DFT results

Crystal	Symmetry	Case	lab value	Functional	Remark	Result
ScAuSn	P63/mmc	-	-	revTPSS	doubtful: it includes the strain energy of another functional's geometry	heat of formation -0.65 eV/atom
ZrSe2	P4/nmm	-	ZrSe2 (P-3m1): smallest direct gap = 1.61 eV	HSE06	doubtful	calculated direct band gap 1.322 eV
Sr4AuZn3	Pmm2	under biaxial strain of -3% in the (001) plane, other dimensions fixed	-	r2SCAN	-	electronic density of states near the Fermi level (within about 0.2 eV) 0.720 states/eV per atom; mean in-plane stress σ∥ (positive = tensile) -2.415 GPa
Zr6ZnSb2	P-62m	under 1 GPa pressure	-	r2SCAN	-	cell volume per atom 21.8 Å³/atom
HfPd2In	P4/mmm	-	HfPd2In (Heusler, Fm-3m): band gap = 0 eV (a metal, no gap)	r2SCAN+SOC	-	calculated bandgap 0.00 eV
VNi3Si2	P-6m2	-	-	PBEsol	-	heat of formation -0.35 eV/atom
rock-salt CdTe	Fm-3m	+0.75% biaxial strain in the (110) plane	unstrained CdTe (F-43m): volume = 34.01 Å³/atom (diffraction)	PBEsol	-	cell volume per atom 27.3 Å³/atom
C10H7F2NO3S	P-1	-	-	HSE06+D3	-	cell volume per atom 11.4 Å³/atom
PbSiGe6	I-4	under biaxial strain of -2.25% in the (110) plane, other dimensions fixed	-	r2SCAN	doubtful: the gap is so narrow that the bands may be crossed or inverted	calculated direct band gap 0.147 eV
RbBiSTe	R3m	-	-	HSE06	-	cell volume per atom 33.5 Å³/atom
HfZrMo4O16	C2	+1% biaxial strain in the (001) plane	-	vdW-DF2	-	electron effective mass m* 1.73 m₀
Au4Zn2Al	I4/mmm	-	-	revTPSS	-	electronic density of states near the Fermi level (within about 0.2 eV) 0.292 states/eV per atom
RuAgPtNiAl4	Pmmm	-	-	rMS-RPBEl	doubtful: it includes the strain energy of another functional's geometry	heat of formation -0.67 eV/atom
IrSb3Se3S5	Cm	-	-	rev-vdW-DF2	-	electronic density of states near the Fermi level (within about 0.4 eV) 0.400 states/eV per atom
BaPbRuGe2	I4mm	-	-	r2SCAN	-	density 8.210 g/cc; mean NN distance 2.726 Å; lattice parameter along the a axis 4.740 Å; lattice constant c 10.64 Å; avg. NN distance at the Ru site (5 neighbors) 2.535 Å
2H-copper(I) chromite	-	(0001) biaxial strain, ε = +0.75%	-	PBEsol	-	out-of-plane strain ε⊥ for the (0001) orientation -0.446 %